HSE06 predicts that Ag$_2$GaO$_4$Sb in P$\bar{3}$m1, #164 has an elastic constant C33 of 344.8 GPa, an elastic constant C44 of 11.94 GPa, a Poisson's ratio (Hill average) of 0.392, a longitudinal speed of sound in a polycrystal of 4.648 km/s, a transverse speed of sound in a polycrystal of 1.958 km/s and an elastic Debye temperature of 271.7 K.
PBEsol predicts that Pt3Cu in I4/mmm has a formation energy of -0.07 eV/atom.
LDA predicts that La$_2$PtTe in R$\bar{3}$m, #166 has a volume of 29.2 Å³/atom.
optB88-vdW predicts that HfMgSc in P4/nmm, #129 has a density of states within about 0.2 eV of the Fermi level of 0.907 states/eV per atom.
PET-OMat-S (machine-learned potential) predicts that Al$_2$CdS$_4$ in I4/m, #87 has a volume of 24.3 Å³/atom. Measurements on Al2CdS4 (I-4) find a volume of 22.82 Å³/atom (diffraction).
PBEsol gives Cd$_3$Mg$_3$S$_2$Se$_4$ in P3m1, #156 a formation energy of -0.93 eV/atom.
PBEsol predicts that In$_4$N$_4$SZn in R3m, #160 ((0001) biaxial strain, ε$_∥$ = +2%, ε$_⊥$ = 0) has an energy relative to the unstrained cell of 11.34 meV/atom and a mean in-plane stress, positive in tension of 5.380 GPa.
r2SCAN gives ordered Ge$_{0.125}$Si$_{0.875}$ in P$\bar{4}$m2, #115 (remark: without LO-TO splitting) a highest zone-center phonon of 509 cm-1.
HSE06 gives TiNb2Si2C5 in P3m1 (on the lattice of ZrNb2Si2C5) a theoretical band gap of 0.00 eV.
BLYP gives ordered Cs$_{0.5}$Rb$_{0.5}$CaSb in P4mm, #99 a volume of 45.1 Å³/atom.
PBEsol gives Ba$_6$Ca$_3$MgSr$_2$ in Imm2, #44 (uniaxial [100] strain of +0.75%) an energy relative to the unstrained cell of 0.068 meV/atom and a uniaxial stress, positive in tension of 0.084 GPa.
MACE-MPA-0 (machine-learned potential) gives NiAs-type CrTe in P6$_3$/mmc, #194 a lowest optical phonon at the zone centre (negative if imaginary) of 98.30 cm⁻¹.
HSE06+D3 predicts that GaLaO$_2$S in P4mm, #99 has a theoretical smallest direct gap of 2.625 eV.
PET-OMAD-S (machine-learned potential) predicts that AgAlZr$_2$ in P4/mmm, #123 (uniaxial [110] strain of +1%) has a lowest optical phonon at the zone centre (negative if imaginary) of 101.9 cm⁻¹.
SCAN predicts that D022 TaAl3 in I4/mmm (+2% biaxial strain in the (001) plane) has a volume of 16.0 Å³/atom. When unstrained TaAl3 (I4/mmm) is measured, the volume is 15.75 Å³/atom (293 K, diffraction).
BEEF-vdW gives CSi in P3m1, #156 ((11$\bar{2}$0)-plane biaxial strain: +1.5%) (remark: without LO-TO splitting) a highest zone-center phonon of 882 cm-1. In experiments on unstrained CSi (3-layer polytype, F-43m), the highest zone-centre phonon is 795 cm⁻¹ (Raman).
MS-PBEl predicts that Ga2STe2 in I41md has a theoretical band gap of 1.16 eV.
rev-vdW-DF2 predicts that Ag$_2$HgS$_2$SeSnTe in P1, #1 has an energy of mixing from Ag2HgSnS2Se2 and Ag2HgSnS2Te2 in the C2 structure of 1.781 meV/atom.
LAK gives B2 AlPd a theoretical band gap of 0.00 eV.
LDA gives Al$_2$BGaP$_4$ in P3m1, #156 a volume of 17.9 Å³/atom.
r²SCAN+rVV10 predicts that Ga$_2$Se$_2$Te in R$\bar{3}$m, #166 (remark: without LO-TO splitting) has a highest zone-center phonon of 236 cm-1.
PBEsol gives Ag$_2$HgSSe$_3$Sn in Cm, #8 a highest zone-centre vibration of the computed cell of 304.1 cm⁻¹ and an energy of mixing from Ag2HgSnS4 and Ag2HgSnSe4 in the I-42m structure of 0.817 meV/atom.
vdW-DF3-opt1 predicts that NaSe in P63/mmc has a theoretical smallest direct gap of 0.474 eV.
MACE-MPA-0 (machine-learned potential) predicts that AsCl$_5$Rb$_2$ in I4mm, #107 has a volume of 33.5 Å³/atom.